## ordered InP₀.₅As₀.₅ (#115)
HSEsol results
calculated bandgap energy: 0.51 eV

## 4H-ZnS (P63mc), (11-20) surface, 3.8 Å film
DFT (PBEsol) results
calculated bandgap energy: 3.03 eV
expt.: bulk ZnS (4H, P63mc): band gap 3.85 eV

## Si3GeSn2 (Imm2), (100) surface, 6.2 Å film, hydrogen-capped
HSE06@PBE results
calculated bandgap energy: 1.67 eV

## wulfenite (PbMoO₄) (#88)
LAK results
calculated bandgap energy: 3.17 eV

## BaSrHfTiO6 (P4/nmm)
optB88-vdW results
calculated bandgap energy: 1.84 eV

## B20 AlPt (P213), (001) surface, 7.3 Å film
DFT (PBEsol) results
calculated bandgap energy: 0.00 eV
expt.: bulk AlPt (cubic chiral B20 (FeSi type), P213): band gap 0 eV (metallic, no gap)

## CaBe₂Ge₂ (#129), (100) facet, 8.1 Å film
PBEsol+D3 results
calculated bandgap energy: 0.00 eV

## SnCN₂H₅I₃ (#38)
HSE06@PBE results
calculated bandgap energy: 0.75 eV

## ordered Hf₀.₇₅Zr₀.₂₅N (#44), (100) facet, 6.3 Å film
DFT (PBE) results
calculated bandgap energy: 0.00 eV

## B2 CoGa (#221), (110) facet, 8.2 Å film
r²SCAN+rVV10 results
calculated bandgap energy: 0.00 eV

## GeSiO4 (Cmmm), (100) surface, 15.3 Å film
PBE0@PBE results
calculated bandgap energy: 5.65 eV

## K₂Na₂H₄SeS₃ (#8)
PBE0+D3(BJ) results
calculated bandgap energy: 4.63 eV

## Zr₂TaC₃ (#139), (001) facet, 6.9 Å film
DFT (PBE) results
calculated bandgap energy: 0.00 eV

## HfTaC₂ (#166), (112̄0) facet, 7.9 Å film
DFT-LDA results
calculated bandgap energy: 0.00 eV

## ordered K₀.₅Na₀.₅NbO₃ (#146)
DFT (PBEsol) results
calculated bandgap energy: 3.93 eV

## ordered In₀.₅Ga₀.₅N (#31), (100) facet, 5.1 Å film
HSE06@PBE results
calculated bandgap energy: 1.50 eV
expt.: In0.5Ga0.5N (alloy, wurtzite, P63mc): band gap 1.75 eV (film, 295 K, optical absorption)

## Ge2Si (Cmcm), (001) surface, 6.6 Å film, hydrogen-capped
HSE06@PBE results
calculated bandgap energy: 1.38 eV

## SnGePCl (#31)
DFT-LDA results
calculated bandgap energy: 0.92 eV

## La3ScGe3 (P-6m2), (11-20) surface, 7.0 Å film
vdW-DF2 results
calculated bandgap energy: 0.00 eV

## A7 Sb, (0001) facet, 11.1 Å film
LDA (VWN) results
calculated bandgap energy: 0.00 eV
expt.: bulk Sb (amorphous): band gap 0.1 eV

## MgGeN₂ (#156)
LAK results
calculated bandgap energy: 0.96 eV
expt.: MgGeN2 (Pna21): band gap 4.28 eV (film, optical transmittance)

## wurtzite GaAs (P63mc), (11-20) surface, 6.0 Å film
HSE06@PBE results
calculated bandgap energy: 1.43 eV
expt.: bulk GaAs (ZnS type, F-43m): band gap 1.35 eV (298 K)

## V₂N₃ (#164), (101̄0) facet, 9.6 Å film
DFT (PBEsol) results
calculated bandgap energy: 0.00 eV

## Ba2ZrSnO6 (P4/mmm)
AM05 results
calculated bandgap energy: 3.28 eV
expt.: BaZr0.5Sn0.5O3 (alloy, Pm-3m): band gap 4.2 eV (UV-vis diffuse reflectance at room temperature)

## Ti (#191), (101̄0) facet, 18.5 Å film
rev-vdW-DF2 results
calculated bandgap energy: 0.00 eV
expt.: bulk Ti (hexagonal): band gap 0 eV (a metal, no gap)

## GeO₂, thin (101)-oriented layer, about 7 Å thick, with Se for the outermost O
PBE0@PBE results
calculated bandgap energy: 2.01 eV

## orthorhombic ZnSb (#61), (010) facet, 11.7 Å film
DFT (PBE) results
remark: doubtful
calculated bandgap energy: 0.37 eV
expt.: bulk ZnSb (Pbca): band gap 0.5 eV (298 K)

## HfZrSn2S8 (Pm)
optB88-vdW results
calculated bandgap energy: 0.97 eV

## SrBiS₂F (#129), ultrathin sheet, 2 layers
r²SCAN+D3(BJ) results
calculated bandgap energy: 0.92 eV
expt.: SrBiS2F (P4/nmm): optical gap 1.07 eV (at an unstated temperature, by optical absorption, on a powder)

## In3AlGa2S3Se3 (Cm), sheet, 2 layers
PBE0@PBE results
calculated bandgap energy: 2.73 eV

## BN (P-6m2), sheet, 2 layers
PBE0@PBE results
calculated bandgap energy: 6.39 eV
expt.: BN (P-6m2): optical gap 5.83 eV (film, 1 layer, UV-vis absorption)

## SeS₁₁ (#5)
PBE+D3(BJ) results
remark: doubtful
calculated bandgap energy: 1.63 eV